Eu$_{2}$SiN$_{3}$ [Cmce, No. 64]; r2SCAN+rVV10; mean atomic volume 14 Å³ per atom [measured: volume 13.94 Å³/atom (200 K, diffraction)]